Simulation summary

* antifluorite Li2Te (Fm-3m): r2SCAN meta-GGA bulk modulus 27 GPa
* chalcopyrite Ga2AsP (I-42d): r2SCAN+rVV10 lattice thermal conductivity along a at 300 K by the Boltzmann equation in r2SCAN 41.89 W/(m K), lattice thermal conductivity along b at 300 K by the Boltzmann equation in r2SCAN 41.89 W/(m K), lattice thermal conductivity along c at 300 K by the Boltzmann equation in r2SCAN 40.54 W/(m K), free path beyond which half of the heat is carried at 300 K by the Boltzmann equation in r2SCAN 480.3 nm, mean lattice thermal conductivity with one isotope of each element at 300 K by the Boltzmann equation in r2SCAN 42.48 W/(m K), share of the heat-carrying phonons' scattering that is by four-phonon collisions at 300 K by the Boltzmann equation in r2SCAN 9.0 % [expt.: GaP0.5As0.5 (alloy, F-43m): thermal conductivity 0.14 W/(cm K), or 14 W/(m K) (polycrystal, 273 K, Te-, Se- or Si-doped, n = 2-4e18 cm-3)]
* Cs2LiGa3F12 (R-3m, #166): r2SCAN0 electronic permittivity 2.08, lowest optical vibration at Γ 44 cm⁻¹, highest vibration at Γ, with the longitudinal shift 658 cm⁻¹
* K3Se2S (P-62m, #189): r2SCAN meta-GGA hole mass in the heaviest direction 3.64 mₑ, holes' distance to the next band at their edge 0.00 eV, holes' least distance to the next band, among the states near their edge 0.00 eV, distance from the holes' edge to the other spin's 0.00 eV
* perovskite TmRhO3: r2SCAN+rVV10 (remark: 4f moments left out) magnetic moment 0.0 μB/atom
* AgAlO2 (Pna21, #33): HSE06 hybrid DFT static dielectric constant 9
* ZnAl2SnP4 (I-42m, #121): r2SCAN meta-GGA magnetic moment 0.0 μB/atom
* Nd3AlS6 (Cmc21): HSE06+D3 volume 24 Å³/atom
* YB12 (Fm-3m, #225): phonons alone in r2SCAN, at 300 K mean free path of electrons at 300 K in r2SCAN, with any correction for spin-orbit coupling 22.1 nm, phonon-limited resistivity at 300 K in r2SCAN, with any correction for spin-orbit coupling 8.87 μΩ cm
* LuMn2 (Cmcm, #63): r2SCAN meta-GGA largest atomic moment 3.57 μB, magnetisation 0.01 T, size of the spin polarisation at Fermi level 28 %
* ZnV2O6 (Pbcn, #60): strained cells' stresses (r2SCAN) longitudinal modulus, as AMSET was given it 243 GPa
* Mg4ZnSe5 (P21), temperature: 300, grain: 20, mass of: Zn, mass: 24.3: Boltzmann equation in the hybrid HSE06, with Zn's mass set to 24.3 share of the lattice thermal conductivity that is tunnelling between modes at 300 K by the Boltzmann equation in HSE06, with one element's mass changed 2.10 %, share of the heat-carrying phonons' scattering that is by four-phonon collisions at 300 K by the Boltzmann equation in HSE06, with one element's mass changed 15.0 %, free path beyond which half of the heat is carried at 300 K by the Boltzmann equation in HSE06, with one element's mass changed 93.9 nm, lattice thermal conductivity along a at 300 K by the Boltzmann equation in HSE06, with one element's mass changed 14.96 W/(m K), lattice thermal conductivity along b at 300 K by the Boltzmann equation in HSE06, with one element's mass changed 16.63 W/(m K), lattice thermal conductivity along c at 300 K by the Boltzmann equation in HSE06, with one element's mass changed 14.60 W/(m K)
* Sr2MnTeO6 (P21/c, #14), (011) face: r2SCAN meta-GGA surface energy 1.2 J/m2
* Sr5Cr2N7 (P-1): r2SCAN meta-GGA formation energy -1.1 eV/atom
* In3AsTe6 (P-1, #2), start: r²SCAN: GW (G0W0@r2SCAN) calculated band gap 0.8 eV
* LiAg6Cd (P4/mmm): r2SCAN meta-GGA bulk modulus 86 GPa
* La2CuIn8 (P4/mmm): r2SCAN meta-GGA volume 25 Å³/atom
* LaCuOS (P4/nmm): HSE06 hybrid DFT calculated band gap 2.9 eV [expt.: band gap 3.1 eV]
* ZnIn2SnP4 (I-42m, #121): Boltzmann equation in r2SCAN+rVV10 share of the lattice thermal conductivity that is tunnelling between modes at 300 K by the Boltzmann equation in r2SCAN 0.18 %, ratio of the best direction's lattice thermal conductivity to the worst's at 300 K by the Boltzmann equation in r2SCAN 1.00, lattice thermal conductivity in its worst direction at 300 K by the Boltzmann equation in r2SCAN 39.70 W/(m K), mean width of the phonons, as a share of their frequency, at 300 K by the Boltzmann equation in r2SCAN 0.33 %, mean lattice thermal conductivity at 300 K by the Boltzmann equation in r2SCAN 39.73 W/(m K)
* Sc2Ni3Be (P63/mmc, #194): r2SCAN meta-GGA density 5.81 g/cm³, energy above competing phases -2 meV/atom, cohesive energy 4.78 eV/atom, states at Fermi level 0.59 per eV per atom
* alpha-Ge3N4: Boltzmann equation in r2SCAN share of the lattice thermal conductivity that is tunnelling between modes at 300 K by the Boltzmann equation in r2SCAN 0.80 %, ratio of the best direction's lattice thermal conductivity to the worst's at 300 K by the Boltzmann equation in r2SCAN 1.52, lattice thermal conductivity in its worst direction at 300 K by the Boltzmann equation in r2SCAN 38.85 W/(m K), mean width of the phonons, as a share of their frequency, at 300 K by the Boltzmann equation in r2SCAN 0.21 %, mean lattice thermal conductivity at 300 K by the Boltzmann equation in r2SCAN 45.58 W/(m K), mean lattice thermal conductivity in r2SCAN at 300 K in grains of 20 nm 6.55 W/(m K)
* Y4Ni2InSi4 (C2/m, #12): r2SCAN meta-GGA volume 19 Å³/atom
* Ac2S3 (R-3c, #167): r2SCAN meta-GGA density 5.56 g/cm³, energy above competing phases 72 meV/atom, cohesive energy 5.65 eV/atom [expt.: Ac2S3 (cubic, I-43d): density 6.75 g/cm³ (298 K)]
* Ta3W4 (I4/mmm), (001) surface: r2SCAN meta-GGA work function 4.2 eV